DFT results

| formula | symmetry | system | theory | remark | result | measured |
|---|---|---|---|---|---|---|
| SnMgO2 | P4mm | - | LDA | - | atomic volume 17.0 Å^3/atom | - |
| CaMg₃ | Fm3̄m, No. 225 | - | PBEsol | - | formation energy -0.06 eV atom⁻¹ | - |
| Na₂NbOsO₆ | R3̄, No. 148 | - | PBEsol | - | ρ 6.094 g/cm³; average nearest-neighbor distance ⟨d_NN⟩ 2.047 Å; lattice parameter along the a axis 5.467 Å; c-axis length 13.43 Å; average Na-site bond length (3 nearest neighbors) 2.515 Å | - |
| indium metal | I4₁/amd, No. 141 | - | PBEsol+D3 | - | DOS within ~0.2 eV of E_F 0.529 states/eV per atom; ⟨v_F⟩ 13.16 10⁵ m/s | - |
| calcium titanium oxide | P4mm, No. 99 | - | PBEsol | - | computed band gap E_g 2.16 eV | CaTiO3 (Pnma): band gap 3.2 eV (powder, 295 K, UV-vis absorption) |
| Zr₄CN₃ | Cmmm, No. 65 | biaxial ε_∥ = +1.5%, (001) plane | PBE | - | computed band gap E_g 0.00 eV | - |
| GeSi₉C₄ | Cm, No. 8 | - | optB88-vdW | doubtful: it includes the strain energy of another functional's geometry | formation energy 0.20 eV atom⁻¹ | - |
| Mn3SnN | R-3m | - | RPBE | - | DOS within ~0.4 eV of E_F 0.629 states/eV per atom; largest on-site spin moment 2.694 μ_B | Mn3SnN (T1 tetragonal (c/a > 1)): ordered moment 3.5 μB (for Mn, Mn(III) site, approximate, preliminary data, neutron diffraction) |